Computed values

ordered AlP0.5As0.5 in P-4m2, tetragonal, +4.5% shear deformation between [100] and [001] / WC / strain energy per atom 7.534 meV per atom / σ_shear 2.478 GPa
Cr3Si-type Nb3Sb / PBE / volumetric mass density 8.973 g/cm^3 / mean distance to the closest neighbouring atom 2.724 Å / cell parameter a 5.292 Å / average of the 14 shortest interatomic distances from the Nb site 3.075 Å [measured: density 9.126 g/cm³ (β-W), a = 5.264 Å (diffraction)]
AlIn3P2N2 in Amm2, orthorhombic / PBE / ΔHf -0.07 eV atom⁻¹
Mn6ScGe6 in P6/mmm, hexagonal, under uniaxial strain of +1% in the [1-100] direction / PBE / cell parameter a 5.159 Å / c 8.085 Å / volumetric mass density 7.264 g/cm^3 / mean distance to the closest neighbouring atom 2.539 Å / minimum distance from Ge to its nearest neighbors 2.502 Å / longest Ge bond length in the first coordination shell 2.738 Å [measured: unstrained Mn6ScGe6 (P6/mmm): a = 5.168, c = 8.09 Å (1.5 K, neutron powder diffraction)]
C in Cmcm / LDA / lowest optical phonon frequency at Γ (imaginary shown as negative) 235.9 cm⁻¹
ordered W0.375Mo0.625N in P-3m1, trigonal, under uniaxial strain of -3% in the [1-100] direction / r2SCAN / mean transverse strain ε_trans 0.756 %
CdCl2 in P-3m1, trigonal / r2SCAN+D3(BJ) / average volume per atom 24.8 A^3/atom [measured: CdCl2 (R-3m): volume 24.94 Å³/atom (diffraction)]
HgSn2SeTe2 in P-3m1, trigonal / revPBE / DOS near EF (about ±0.2 eV) 0.361 states/eV per atom
Sb4GaVO10 in Cm, monoclinic, biaxially strained by -1.6% in the (001) plane / PBE (remark: doubtful) / me* 3.50 m_0
GeSb2Te4 in I-4m2, tetragonal / PBEsol / ΔHf 0.00 eV atom⁻¹ [measured: GeSb2Te4 (layered tetradymite-like, R-3m): formation enthalpy -79.14 kJ/mol (298 K, silver-saturated, extrapolated from 455-505 K, EMF of galvanic cells)]
InSbTe3, sheet / HSE03 / E_vac − EF 5.32 eV
CoTiLiNaO4 in Cm, monoclinic, +3% shear deformation between [001] and [010] / PBE (remark: doubtful) / magnetic moment per atom 0.38 μB/atom